- O₅Sc₂Sr₃Te [P4/mmm]: r2SCAN+rVV10 formation energy -3.27 eV/atom
- F₂NbO [C2], gap: HSE06, wavelength: 589, thickness: 500: r2SCAN with independent particles and HSE06's gap, at long wavelengths independent-particle refractive index in the long-wavelength limit 2.12, zero-frequency birefringence at the independent-particle level 0.752
- BKN₂Na₂ [I4/mmm]: AMSET (r2SCAN's bands fitted to HSE06's, with spin-orbit coupling) p-type carrier mobility at 300 K computed with AMSET 1 cm²/(V s), maximum p-type power factor at 300 K from AMSET 18.7 μW/(cm K²), Seebeck coefficient calculated with AMSET at 300 K and a hole concentration of 10¹⁹ cm⁻³ 517 μV K⁻¹, AMSET-predicted p-type electrical conductivity at a carrier density of 10¹⁹ cm⁻³ and T = 300 K 3 S/cm, figure of merit zT at 300 K and optimal hole doping, using an assumed value of κl 0.41, hole mobility μh at 300 K along the second-highest-mobility axis (AMSET) 1 cm²/(V s)
- B₆CsO₁₂Sb [R3]: r2SCAN+rVV10 density 3.14 g/cm^3, signed distance to the hull of all other phases (positive above) 34 meV atom⁻¹, crystal binding energy relative to isolated atoms 6.17 eV/atom
- CaAl2As2 [R-3m], start: HSE06: GW (G₀W₀@HSE06) computed band gap 1.23 eV
- silver perrhenate (AgReO₄) [Cmcm]: HSE06 computed band gap 3.76 eV
- LiNi₂Ti [Fm3̄m], wavelength: 350, thickness: 10: PBEsol lowest principal plasma energy 5.75 eV, ωp,mid/ωp,max (principal values) 1, reflectivity at 350 nm 63 %, LSPR quality factor −ε′/ε″ (λ = 350 nm) 0.47, L* 78, CIELAB red–green component -2
- K2Ti5C3O4 [R-3m]: r²SCAN volume per atom 11.3 Å3/atom
- Pt₆ScV [Fm3̄m]: r²SCAN volume per atom 15.2 Å3/atom
- AsKSn [R3m]: HSE06+D3 computed band gap 1.28 eV [observed: AsKSn (P63mc): optical gap 0.65 eV (from a Tauc plot for an indirect gap, at an unstated temperature, by diffuse reflectance)]
- Ca3CTe [Pm-3m]: r2SCAN+rVV10 magnetic moment 0.00 μ_B/atom
- AsGeP [Pmc2₁]: HSE06 computed direct gap Eg^dir 2.06 eV
- S₆SbTa₃ [Cm]: r²SCAN formation energy -1.01 eV/atom
- GeI₂La₂ [P3̄m1]: r2SCAN+rVV10 formation energy -1.49 eV/atom
- δ′-Al₃Li: r²SCAN volume per atom 16.0 Å3/atom
- matlockite-type bismuth oxychloride: r²SCAN highest nuclear quadrupole resonance frequency of ²⁰⁹Bi 23.9 MHz